DFT results

formula; space group; system; functional; remark; result; observed
Pd; Fm-3m; -; LDA; -; "elastic constant C44 81.42 GPa; Poisson's ratio (Hill average) 0.387; longitudinal speed of sound in a polycrystal 4.919 km/s; transverse speed of sound in a polycrystal 2.112 km/s; elastic Debye temperature 293.5 K"; C44 = 71.7 GPa (single crystal, 300 K, adiabatic), Poisson's ratio = 0.39 (fcc, 298 K, annealed), longitudinal speed of sound = 4.57 km/s (ultrasonic), transverse speed of sound = 1900 m/s, or 1.9 km/s (fcc), Debye temperature = 275 K
BLaO₆Sc₂; R32; -; vdW-DF-C09; -; calculated band gap 3.3 eV; -
GaIn₂N₄Y; Pm; +2% uniaxial strain along [001], other dimensions held; r2SCAN; -; "mean distance to the nearest neighbour 2.087 Å; shortest distance from In to its first shell of neighbours 2.169 Å; longest distance from In to its first shell of neighbours 2.198 Å"; -
ordered Ge₁.₅Sn₁.₅N₄; Pm; -; LDA; -; volume 14 Å³/atom; -
wurtzite gallium nitride; -; -1.5% uniaxial strain along [0001]; PBEsol; without LO-TO splitting; highest zone-center phonon frequency 693 cm-1; unstrained GaN (P63mc): highest zone-centre phonon = 692 cm⁻¹ (300 K, inelastic x-ray scattering)
MgO₈Sc₄Zn; F4̄3m; -; mBJ; -; hole mass (harmonic mean over directions) 1.570 m_e; -
Hf3SnO8; I-42m; -; LDA; -; mean electron effective mass 0.71 m_e; -
Sc4YN5; I4/mmm; +1% uniaxial strain along [001]; PET-OMat-S (machine-learned potential); -; "energy relative to the unstrained cell 1.141 meV/atom; uniaxial stress, positive in tension 2.984 GPa"; -
VReSTe3; P3m1; at 2 GPa; PBE+D3(BJ); -; volume 20 Å³/atom; -
NbS₄Se₄W₃; Pm; -1.5% uniaxial strain along [010]; r2SCAN+D3(BJ); -; "longest distance from Nb to its first shell of neighbours 2.588 Å; mean transverse strain 0.272 %"; -
ordered In₀.₅Ga₀.₅As; P3m1; -2% biaxial strain in the (10-10) plane; PBE; -; "energy relative to the unstrained cell 7.917 meV/atom; mean in-plane stress, positive in tension -2.352 GPa"; -
AsBrCaSr; P4/mmm; -; PBEsol; -; lowest optical phonon at the zone centre (negative if imaginary) 50.24 cm⁻¹; -